* ScSbSe3, two-dimensional structure: optB86b-vdW hole mass (harmonic mean over directions) 0.416 m_e
* V2LiNaO6 in C2/c, ε_biax = +1% in the (001) plane: PBEsol energy relative to the unstrained cell 0.199 meV/atom, mean in-plane stress, positive in tension 0.533 GPa
* NbC in P6_3/mmc, at 10 GPa: PBE density of states within about 0.2 eV of the Fermi level 0.509 states/eV per atom
* ZrGeO4 in I-4m2: MACE-MPA-0+D3(BJ) (machine-learned potential) lowest optical phonon at the zone centre (negative if imaginary) 137.0 cm⁻¹
* HgCdSSe in Pmm2: LDA (VWN) calculated band gap 0.00 eV
* AlScYN3 in Imm2: PET-OMat-S (machine-learned potential) volume 11.8 Å³/atom
* CuInSn2 in P-3m1: rev-vdW-DF2 (remark: doubtful: it includes the strain energy of another functional's geometry) formation energy 0.02 eV/atom
* SnTi2Ba3O9 in Cmmm, +2% (001) biaxial strain, out-of-plane dimension fixed: rigid-ion Morse (force field) energy relative to the unstrained cell 11.15 meV/atom, mean in-plane stress, positive in tension 6.394 GPa
* Ag5F3I2 in Immm, at 4.5 GPa: LDA volume 17.0 Å³/atom
* Co2Pt3Si10 in I4/mmm, +2.4% biaxial strain in the (001) plane, other dimensions held: r²SCAN calculated band gap 0.00 eV
* Ge2Sc2S5 in P-3m1: rev-vdW-DF2 electron effective mass 0.38 m_e
* wurtzite CdSe: PBE volume 29.6 Å³/atom [experiment: volume 28.05 Å³/atom (diffraction)]